At the LDA level, Sr(OH)2 (Pnma) shows an a-axis lattice constant of 9.594 angstrom, a b lattice parameter of 3.805 angstrom and a cell length c of 5.821 angstrom. At the B3LYP level, NaCl-type DyAs shows an enthalpy of formation of -1.75 eV/atom. In experiments on it, the formation enthalpy is -78.1 kcal/mol (NaCl structure). According to PBEsol, at 300 K with vibrations, on the crystal relaxed again in that, CeNiC2 (Amm2) has a V/N of 12.6 Å^3/atom. According to GGA-PBEsol, Co2FeGa (Fm-3m) has a net spin moment of 1.25 Bohr magnetons per atom. Measurements on it find a saturation moment per atom of 1.3 μB (low temperature compared to Tc, SQUID magnetometry). According to optB88-vdW, cubic perovskite KTaO3 has an a-axis lattice constant of 4.012 angstrom. When it is measured, a = 3.99 Å (cubic perovskite, 298 K). According to r²SCANh, HgCdSBr (Cmmm) has an enthalpy of formation of -0.37 eV/atom. According to r²SCAN+rVV10, α-NiS (P63/mmc) has an effective isotropic shear modulus μ of 53.0 GPa, a polycrystalline Young's modulus E of 138 GPa, a polycrystalline Poisson's ratio ν of 0.304, a second-order elastic constant C11 of 200 GPa, a second-order elastic constant C12 of 83.4 GPa and a second-order elastic constant C13 of 76.6 GPa. According to PBE0, K3Nb2AsSe11 (Cc) (on the r2SCAN+rVV10 structure) has a computed minimum vertical gap between the valence and conduction bands of 2.67 eV. At the optB86b-vdW level, rock-salt KCl (Fm-3m) shows a bulk modulus of 20 GPa. Experimentally, KCl (Fm-3m) has a bulk modulus of 17.5 GPa (rocksalt, 298 K, isothermal, from compiled compressibilities). At the B3LYP level, GaNb4S8 (F-43m) shows a net spin moment of 0.00 Bohr magnetons per atom. At the r²SCAN level, alpha-SrTa2O6 shows a cohesive energy E_coh of 7.16 eV/atom. At the vdW-DF-cx level, Ba2YInTe5 (Cmc2_1) shows an a-axis lattice constant of 4.522 angstrom, a b lattice parameter of 19.973 angstrom and a cell length c of 14.010 angstrom. In experiments on it, a = 4.514, b = 20.087, c = 14.093 Å (153 K, X-ray diffraction, on the paper's own axes).